| Formula | Symmetry | System | observed | Functional | Maximum atom-resolved spin moment [μ_B] |
|---|---|---|---|---|---|
| rhombohedral lanthanum chromite | - | - | LaCrO3 (Pnma): ordered moment = 2.8 μB (powder, for Cr, neutron diffraction) | LDA | 2.744 |
| CrFCl2 | No. 71 | +2% biaxial strain in the (001) plane | - | LDA+U | 2.557 |
| UPt2Si2 | I4/mmm | - | UPt2Si2 (P4/nmm): ordered moment = 1.67 μB (for U) | mBEEF | 2.316 |
| MnAgIn2Te4 | No. 121 | +3% biaxial strain in the (001) plane | - | HSEsol | 4.421 |